First-principles data

At the PBEsol level, SnCdSi$_{2}$O$_{6}$ (C2/c) (under biaxial strain of +2.4% in the (001) plane, other dimensions fixed) shows a calculated electronic band gap of 2.77 eV. According to GLLB-SC, AlGaN$_{2}$ (P3m1) (under an applied pressure of 12 GPa) has a calculated electronic band gap of 5.12 eV. According to PBE, GaAlO3 (R32) has a calculated electronic band gap of 3.77 eV. Experiment gives GaAlO3 (alloy, R-3c) a band gap of 6.45 eV (film, XPS energy-loss onset). At the HSE06 level, TiO$_{2}$ (P4$_{2}$/nmc) shows a calculated electronic band gap of 3.99 eV. Experimentally, TiO2 (phase not stated) has a band gap of 3.0 eV (298 K). At the HSE06 level, ScYN$_{2}$ (P4/mmm) (+2% [110] uniaxial strain, lateral dimensions fixed) shows a calculated electronic band gap of 0.96 eV. At the PBE level, Ruddlesden-Popper Zr$_{2}$Ba$_{3}$S$_{7}$ (I4/mmm) shows a calculated electronic band gap of 0.51 eV. Experiment gives Zr2Ba3S7 (P42/mnm) a band gap of 1.28 eV (single crystal, 295 K, photoluminescence peak). At the PBE level, an atomically thin sheet of CoC$_{2}$N$_{2}$S$_{2}$ (uniaxial strain of +3% in the sheet plane, transverse to the shortest primitive vector) shows a calculated electronic band gap of 0.00 eV. At the GW (G₀W₀@PBE) level, TiZrO$_{4}$ (I$\bar{4}$m2) (+2% (001) biaxial strain) shows a calculated electronic band gap of 3.53 eV. Measurements on unstrained TiZrO4 (alloy, Pbcn) find a band gap of 3.65 eV (diffuse reflectance at room temperature). At the r2SCAN level, AlYO$_{3}$ (R$\bar{3}$c) (+1% (0001) biaxial strain) shows a calculated electronic band gap of 5.63 eV. At the GW (G₀W₀@PBEsol) level, AlInN$_{2}$ (R3m) shows a calculated electronic band gap of 1.79 eV. Experimentally, Al0.5In0.5N (alloy, wurtzite, P63mc) has an optical gap of 2.56 eV (film, sputtered on sapphire, degenerate n-type 10^20-10^21 cm-3, Burstein-Moss shifted). At the HSE06 level, GaIn$_{3}$As$_{4}$ (P$\bar{4}$3m) (+1.6% [111] uniaxial strain, lateral dimensions fixed) shows a calculated electronic band gap of 0.20 eV. Experiment gives unstrained In0.75Ga0.25As (alloy, F-43m) a band gap of 0.57 eV (12 K, band-to-band photoluminescence peak). At the HSE06@PBE level, beta-quartz GeO$_{2}$ (under an applied pressure of 3 GPa) shows a calculated electronic band gap of 5.31 eV. In the lab, GeO2 (amorphous) at ambient pressure shows an optical gap of 5.6 eV (absorption edge, fused glass). According to GFN1-xTB (tight binding), GeSiC2 (R3m) (at 4.5 GPa) has a calculated electronic band gap of 0.00 eV. At the LDA level, MgZnO2 (P3m1) (-2% biaxial strain in the (0001) plane) shows a calculated electronic band gap of 1.65 eV. When Mg0.5Zn0.5O (alloy) is measured, the band gap is 4.5 eV (film, metastable solid solution). At the HSE06@PBE level, GeHf$_{2}$N$_{4}$ (Pm) shows a calculated electronic band gap of 2.47 eV. At the HSE06 level, InGaN2 (P-4m2) shows a calculated electronic band gap of 1.44 eV. When In0.5Ga0.5N (alloy, wurtzite, P63mc) is measured, the band gap is 1.75 eV (film, 295 K, optical absorption).